DFT results

LDA predicts that In3N2As (space group P3m1) has a volume of 18.5 Å³ per atom.

r²SCAN+rVV10 gives ordered HfSn0.5Ge0.5O4 (space group Immm) (biaxially strained by -2.4% in the (001) plane) a volume of 11.0 Å³ per atom.

PET-MAD-S 1.6 (machine-learned potential) gives B20 cobalt monogermanide (space group P213) a volume of 11.9 Å³ per atom.

GGA-PBE predicts that TiMoHfN3 (space group Imm2) (biaxially strained by +3% in the (001) plane) has a volume of 10.9 Å³ per atom.

rev-vdW-DF2 predicts that In4C2Ge (space group R3m) (at 2 GPa) has a volume of 20.0 Å³ per atom.

GGA-PBEsol predicts that Ni3Hf (space group R-3m) has a volume of 12.4 Å³ per atom.

GGA-PBE gives Be3Cd3SSe5 (space group P3m1) (biaxially strained by -3% in the (0001) plane) a volume of 21.6 Å³ per atom.

PET-MAD-S 1.6 (machine-learned potential) predicts that Ta2KAgS6 (space group Cmmm) has a volume of 21.2 Å³ per atom.

CHGNet 0.3.0 (machine-learned potential) gives NiCu3 (space group R-3m) a volume of 11.5 Å³ per atom.

PET-OMAD-S+D3(BJ) (machine-learned potential) gives ordered Hf0.5Zr0.5SSe (space group P-3m1) (biaxially strained by -1% in the (0001) plane) a volume of 21.1 Å³ per atom.

PET-MAD-S 1.6 (machine-learned potential) gives BiCoTe (space group P2/m) ([100] axis strained uniaxially by -1.2%) a volume of 22.2 Å³ per atom.

GGA-PBE predicts that AuCoSe4 (space group P21/c) (biaxially strained by +1% in the (001) plane) has a volume of 19.9 Å³ per atom.

When NaTaO3 (Pm-3m) is measured, the volume is 12.15 Å³/atom (diffraction). LDA predicts that cubic NaTaO3 (space group Pm-3m) has a volume of 11.9 Å³ per atom.

r²SCAN+D3(BJ) predicts that ordered In0.5Ga0.5Se0.75Te0.25 (space group P3m1) (biaxially strained by -1.6% in the (0001) plane) has a volume of 27.9 Å³ per atom.

PET-OMat-S (machine-learned potential) predicts that GeY2Te4 (space group I-4m2) has a volume of 32.8 Å³ per atom.

r²SCAN gives AlSc3Ge (space group Pm-3m) a volume of 25.1 Å³ per atom.